Simulation summary

Na4MgSi2Se6 [C2], neutral Na vacancy (site 3 of 4), 26-atom cell by HSE06 -> computed max. energy gap near EF 3.612 eV, computed highest occupied to lowest unoccupied eigenvalue gap 0.000 eV [experimental value: undoped Na4MgSi2Se6 (monoclinic, C2): band gap = 2.85 eV]
low cristobalite (silica), Fe atom occupying a Si lattice site, 25% Fe by HSE06 -> computed max. energy gap near EF 2.201 eV, computed highest occupied to lowest unoccupied eigenvalue gap 2.082 eV, net magnetic moment of the simulation cell (spin only) 4 Bohr magnetons, maximum local spin moment 3.247 Bohr magnetons [experimental value: undoped SiO2 (phase not stated): band gap = 9.0 eV (300 K)]
fergusonite lanthanum niobate [C2/c] by RS-DDH -> computed max. energy gap near EF 6.293 eV, computed highest occupied to lowest unoccupied eigenvalue gap 6.293 eV [experimental value: optical gap = 4.35 eV (from a fit that allows for excitons, at an unstated temperature, by diffuse reflectance, on a powder)]
pyrochlore indium germanate, Rh atom occupying an In lattice site, 1 in 8 by mBEEF -> computed max. energy gap near EF 1.133 eV, computed highest occupied to lowest unoccupied eigenvalue gap 1.133 eV [experimental value: undoped In2Ge2O7 (C2/m): band gap = 4.43 eV]